First-principles data

Within DFT-r2SCAN, TaBaSe2 [P-6m2] is found to have a volume of 27.1 A^3/atom.

Within DFT-PBE, ScB3N4 [R3m] (at 3 GPa) is found to have a volume of 7.6 A^3/atom.

Within PET-MAD-S 1.6+D3(BJ) (machine-learned potential), bismuth trisulfide [#166] ((0001) in-plane biaxial strain of -1.5%) is found to have a volume of 25.6 A^3/atom. Experiment gives unstrained Bi2S3 (Pnma) a volume of 25.11 Å³/atom (diffraction).

HZO [#7] was studied in DFT-PBEsol, where its volume equals 11.5 A^3/atom.